[DFT (r2SCAN)] CsSbF6 in R-3, rhombohedral: density = 4.306 g/cm³, average nearest-neighbor distance = 2.047 Å, minimum interatomic distance = 1.898 Å
[DFT-PBE] polar orthorhombic ZrO2: density = 5.874 g/cm³, average nearest-neighbor distance = 2.077 Å, lattice parameter along the a axis = 5.324 Å, lattice constant b = 5.101 Å, lattice parameter c = 5.130 Å, average distance d_avg from Zr to the 7 nearest atoms = 2.179 Å [lab value: a = 5.26, b = 5.068, c = 5.077 Å (diffraction, on the paper's own axes); ZrO2 (phase not stated): density 5.8 g/cm³ (ceramic, 298 K)]
[DFT-PBEsol] TaNb2VO8 in C222, orthorhombic: density = 6.278 g/cm³, average nearest-neighbor distance = 1.978 Å, lattice parameter along the a axis = 5.646 Å, lattice constant b = 9.036 Å, lattice parameter c = 5.658 Å, average distance d_avg from Nb to the 6 nearest atoms = 2.020 Å
[DFT-PBEsol] Ta3Mo in Fm-3m: density = 15.62 g/cm³, average nearest-neighbor distance = 2.804 Å, lattice parameter along the a axis = 6.476 Å, average distance d_avg from Mo to the 8 nearest atoms = 2.804 Å, average distance d_avg from Ta to the 8 nearest atoms = 2.804 Å
[DFT-PBE] CsRbHfF6 in P3m1, trigonal: density = 4.789 g/cm³, average nearest-neighbor distance = 2.250 Å, lattice parameter along the a axis = 6.364 Å, lattice parameter c = 5.050 Å, average distance d_avg from Cs to the 12 nearest atoms = 3.220 Å, average distance d_avg from Rb to the 12 nearest atoms = 3.224 Å
[DFT-PBE] C5Si3 in P3m1, trigonal: density = 3.164 g/cm³, average nearest-neighbor distance = 1.773 Å, lattice parameter along the a axis = 2.985 Å, lattice parameter c = 9.817 Å, average distance d_avg from C to the 4 nearest atoms = 1.816 Å
[DFT-PBE] HfTiCo3GeSi3 in Pm, monoclinic: density = 7.547 g/cm³, average nearest-neighbor distance = 2.397 Å, lattice parameter along the a axis = 5.971 Å, lattice constant b = 3.906 Å, lattice parameter c = 6.008 Å, angle β between the conventional lattice vectors a and c = 118.4 °
[DFT-PBE] LiCo3Fe3Si3Ge in R3m, rhombohedral: density = 6.474 g/cm³, average nearest-neighbor distance = 2.370 Å, lattice parameter along the a axis = 4.905 Å, lattice parameter c = 18.77 Å, average distance d_avg from Ge to the 6 nearest atoms = 2.416 Å, average distance d_avg from Si to the 6 nearest atoms = 2.414 Å
[DFT-PBE] Si7Ge3CSn3 in Cm, monoclinic: density = 4.160 g/cm³, average nearest-neighbor distance = 2.310 Å, lattice parameter along the a axis = 17.42 Å, lattice constant b = 3.985 Å, lattice parameter c = 9.714 Å, angle β between the conventional lattice vectors a and c = 112.1 °
[DFT-PBEsol] ordered Hf0.5Zr0.5O2 in I41/a, tetragonal: density = 8.420 g/cm³, lattice parameter along the a axis = 5.054 Å, lattice parameter c = 10.31 Å
[DFT-PBE] Co2AlFe in P4/mmm, tetragonal: density = 7.195 g/cm³, average nearest-neighbor distance = 2.469 Å, average distance d_avg from Fe to the 8 nearest atoms = 2.469 Å, average distance d_avg from Al to the 8 nearest atoms = 2.469 Å
[DFT-PBEsol] tetragonal CaTiO3 in I4/mcm, tetragonal: density = 4.071 g/cm³, average nearest-neighbor distance = 2.037 Å, lattice parameter along the a axis = 5.345 Å, lattice parameter c = 7.763 Å, average distance d_avg from Ca to the 12 nearest atoms = 2.710 Å [lab value: a = 5.498, c = 7.783 Å (tetragonal I4/mcm, high-temperature phase, above 1498 K transition); CaTiO3 (Pnma): density 4.1 g/cm³ (293 K)]
[DFT-PBEsol] LaSc2S3 in Immm, orthorhombic: density = 4.581 g/cm³, average nearest-neighbor distance = 2.611 Å, lattice parameter along the a axis = 3.754 Å, lattice constant b = 5.472 Å, lattice parameter c = 11.47 Å, average distance d_avg from La to the 6 nearest atoms = 2.810 Å
[DFT-PBEsol] Hg4Te3Se in P-43m: density = 7.910 g/cm³, average nearest-neighbor distance = 2.741 Å, lattice parameter along the a axis = 6.426 Å, average distance d_avg from Te to the 4 nearest atoms = 2.812 Å, average distance d_avg from Se to the 4 nearest atoms = 2.698 Å
[DFT-PBEsol] Ta3Al3C5 in Cm, monoclinic: density = 9.207 g/cm³, average nearest-neighbor distance = 2.086 Å, lattice parameter along the a axis = 5.340 Å, lattice constant b = 9.233 Å, lattice parameter c = 5.292 Å, angle β between the conventional lattice vectors a and c = 109.0 °
[DFT (r2SCAN)] InGa5Al2P6Sb2 in Fmm2, orthorhombic: density = 4.293 g/cm³, average nearest-neighbor distance = 2.426 Å, lattice parameter along the a axis = 8.040 Å, lattice constant b = 8.042 Å, lattice parameter c = 22.66 Å, average distance d_avg from Ga to the 4 nearest atoms = 2.473 Å
[DFT-PBEsol] Fe6Sn3SiGe2 in P3m1, trigonal: density = 7.861 g/cm³, average nearest-neighbor distance = 2.468 Å, lattice parameter along the a axis = 5.053 Å, lattice parameter c = 8.261 Å, average distance d_avg from Ge to the 6 nearest atoms = 2.520 Å, average distance d_avg from Si to the 6 nearest atoms = 2.468 Å
[DFT-PBEsol] tetragonal GeS2 in I-42d, tetragonal: density = 3.242 g/cm³, average nearest-neighbor distance = 2.229 Å, lattice parameter along the a axis = 5.576 Å, lattice parameter c = 9.011 Å, average distance d_avg from S to the 2 nearest atoms = 2.229 Å [lab value: a = 5.48, c = 9.14 Å (II); GeS2 (orthorhombic, Fdd2): density 2.94 g/cm³ (single crystal)]
[PBE+D3(BJ)] TeSe3 in P3121, trigonal: density = 5.713 g/cm³, average nearest-neighbor distance = 2.509 Å, average distance d_avg from Te to the 2 nearest atoms = 2.640 Å, average distance d_avg from Se to the 2 nearest atoms = 2.526 Å
[DFT-PBEsol] Al7InP4As2Sb2 in Cm, monoclinic: density = 3.594 g/cm³, average nearest-neighbor distance = 2.427 Å, lattice parameter along the a axis = 14.07 Å, lattice constant b = 8.121 Å, lattice parameter c = 8.126 Å, angle β between the conventional lattice vectors a and c = 125.2 °
[DFT-PBE] Zn3PbSn2As3P3 in Pmm2, orthorhombic: density = 5.268 g/cm³, average nearest-neighbor distance = 2.478 Å, average distance d_avg from P to the 4 nearest atoms = 2.509 Å, average distance d_avg from As to the 4 nearest atoms = 2.576 Å
[DFT-PBEsol] Ga5AlP3N3 in Cm: density = 4.681 g/cm³, average nearest-neighbor distance = 2.047 Å, lattice parameter along the a axis = 13.11 Å, lattice constant b = 3.493 Å, lattice parameter c = 8.227 Å, angle β between the conventional lattice vectors a and c = 105.9 °
[DFT-PBEsol] hexagonal LaBr3 in P63/m, hexagonal: density = 5.195 g/cm³, average nearest-neighbor distance = 3.064 Å, lattice parameter along the a axis = 7.924 Å, lattice parameter c = 4.450 Å, average distance d_avg from Br to the 3 nearest atoms = 3.087 Å [lab value: density 5.1 g/cm³ (hexagonal, 298 K), a = 7.97, c = 4.51 Å (Y(OH)3 type)]
[DFT-PBEsol] NiRh2Te4 in Cm: density = 8.800 g/cm³, average nearest-neighbor distance = 2.600 Å, lattice parameter along the a axis = 12.59 Å, lattice constant b = 3.992 Å, lattice parameter c = 6.732 Å, angle β between the conventional lattice vectors a and c = 120.2 °